DFT results

Task: estimate the DFT-PBE result for EuPd2Ge2 [P4/nmm].
Answer: net magnetization 1.38 μ_B/atom

Q: What does PET-OMAD-S (machine-learned potential) give for Ga₅P₂As₂Sb [No. 119] (+3.6% biaxial strain in the (001) plane)?
A: The strain energy per atom is 16.91 meV per atom and the ⟨σ∥⟩ (tension positive) is 3.129 GPa.

Q: What does DFT-PBEsol give for TiAl [Pnma]?
A: The cell volume per atom is 15.8 A^3/atom.

Task: estimate the Stillinger-Weber (force field) result for Cd2Zn2S3Se [P3m1].
Answer: elastic modulus C44 33.11 GPa, isotropic Poisson ratio (VRH) 0.287, longitudinal acoustic velocity (polycrystalline average) 5.047 km s⁻¹, polycrystalline shear wave velocity 2.756 km s⁻¹ and Debye temperature ΘD from the average sound velocity 322.5 K

Task: estimate the DFT-r2SCAN result for zinc-blende boron phosphide.
Answer: cell volume per atom 11.6 A^3/atom
In the lab, it shows a volume of 11.77 Å³/atom (diffraction).

Q: What does PET-OMAD-S (machine-learned potential) give for GeSi₂N₄ [No. 9] (-2% biaxial strain in the (001) plane)?
A: The cell volume per atom is 9.9 A^3/atom.

Task: estimate the DFT-PBEsol result for Na₂CrFeF₆ [No. 12].
Answer: electronic density of states near the Fermi level (within about 0.2 eV) 0.692 states/eV per atom, spin polarisation near the Fermi level -34.16 % and largest atomic spin magnetic moment 3.543 μB

Q: What does DFT-PBEsol give for Sr₂OF₂ [No. 65] (remark: doubtful)?
A: The direction-averaged hole mass mh (harmonic mean) is 3.067 mₑ.

Q: What does DFT-PBEsol give for K₃Ca₂SbO₆ [No. 70]?
A: The E_form is -2.13 eV atom⁻¹.

Q: What does DFT-PBE give for DyMn₂CuAl₂ [No. 51]?
A: The E_form is -0.08 eV atom⁻¹.

Task: estimate the MACE-MPA-0 (machine-learned potential) result for AgCu₄In [No. 187].
Answer: elastic modulus C11 66.68 GPa, elastic modulus C12 207.5 GPa, elastic modulus C13 43.20 GPa, elastic modulus C33 220.3 GPa and elastic modulus C44 7.96 GPa

Task: estimate the DFT-r2SCAN result for rutile-type silica (-1.2% uniaxial strain along [110]).
Answer: calculated Eg^dir 6.618 eV
As measured, unstrained SiO2 (P42/mnm) has an optical gap of 8.75 eV (single crystal, 290 K, optical absorption threshold).

Q: What does PBE+U give for BaEuSnS₄ [No. 14]?
A: The largest atomic spin magnetic moment is 6.740 μB.

Task: estimate the DFT-PBEsol result for GeTi2SnO6 [P4/mmm].
Answer: lowest zone-centre optic mode frequency (negative when imaginary) -219.8 cm⁻¹

Task: estimate the WC result for ordered CaSe₀.₂₅Te₀.₇₅ [No. 115].
Answer: direction-averaged hole mass mh (harmonic mean) 1.407 mₑ

Q: What does SevenNet-l3i5 (machine-learned potential) give for δ-zirconium dihydride?
A: The E_form is -0.53 eV atom⁻¹.
In the lab, ZrH2 (I4/mmm) shows a formation enthalpy of -40.5 kcal/mol (298 K, decomposition pressures).

Task: estimate the PET-OMat-S (machine-learned potential) result for PdCo₅ [No. 187] (+2.4% biaxial strain in the (11-20) plane, other dimensions held).
Answer: strain energy per atom 16.73 meV per atom and ⟨σ∥⟩ (tension positive) 9.117 GPa

Q: What does SCAN give for ScPb₂TaO₆ [No. 123] (started as Pmmm) (remark: doubtful: it includes the strain energy of another functional's geometry)?
A: The energy relative to the P4/mmm phase is 0.01 meV per atom.

Q: What does DFT-PBE give for Mg₃Pd₃As₄ [No. 215] (+0.8% uniaxial strain along [111])?
A: The electronic density of states near the Fermi level (within about 0.2 eV) is 0.535 states/eV per atom.

Task: estimate the DFT-PBEsol result for ordered In₀.₄Sc₀.₆N [No. 71] (remark: doubtful).
Answer: electron effective mass m* 0.46 mₑ

Task: estimate the DFT-PBEsol result for Ag₂CuAl [No. 25].
Answer: lowest zone-centre optic mode frequency (negative when imaginary) 80.17 cm⁻¹

Q: What does DFT-PBE give for Al₂Ga₂N₃As [No. 8]?
A: The N(EF) is 0.073 states/eV per atom.

Task: estimate the DFT-PBEsol result for NaPF₆ (sodium hexafluorophosphate) [No. 225] (remark: doubtful).
Answer: direction-averaged hole mass mh (harmonic mean) 6.356 mₑ

Q: What does DFT-HSE06 give for In2GaAlAs4 [Pmm2]?
A: The calculated bandgap energy is 0.84 eV.

Q: What does r2SCAN+rVV10 give for AgIn [No. 187]?
A: The cell volume per atom is 20.2 A^3/atom.

Task: estimate the SevenNet-l3i5 (machine-learned potential) result for Pb₂TeO₅ [No. 12].
Answer: lowest zone-centre optic mode frequency (negative when imaginary) -40.40 cm⁻¹

Q: What does DFT-PBEsol give for LaMn4Zn8 [I4/mmm] (on the lattice of LaMn4Al8)?
A: The mean nearest-neighbor separation is 2.639 Å and the average first-shell bond length around the Zn site is 2.807 Å.

Q: What does DFT-r2SCAN give for PbCdSSe [No. 25] (remark: doubtful)?
A: The direction-averaged hole mass mh (harmonic mean) is 0.733 mₑ.

Task: estimate the DFT-PBEsol result for β-molybdenum disilicide.
Answer: elastic modulus C44 148.6 GPa, isotropic Poisson ratio (VRH) 0.210, longitudinal acoustic velocity (polycrystalline average) 8.254 km s⁻¹, polycrystalline shear wave velocity 5.002 km s⁻¹ and Debye temperature ΘD from the average sound velocity 696.0 K
Measurements on MoSi2 (I4/mmm) find a Debye temperature of 684 K. Measurements on MoSi2 (tetragonal, I4/mmm) find a Poisson's ratio of 0.167 (sample density 6.041 g/cm3, about 97% dense).

Task: estimate the Stillinger-Weber (force field) result for a two-dimensional crystal of ordered MoS₀.₅Se₁.₅ (+1.5% biaxial strain in its plane).
Answer: strain energy per atom 5.456 meV per atom and average in-plane stress σ2D (+ tensile, − compressive) 1.829 N/m

Q: What does DFT-HSE06 give for TiGeSiO₆ [No. 3] (-1% uniaxial strain along [010])?
A: The calculated bandgap energy is 6.03 eV.

Q: What does DFT-PBEsol give for MgZn₄S₃Se₂ [No. 160] (-0.8% biaxial strain in the (0001) plane)?
A: The electron effective mass m* is 0.15 mₑ.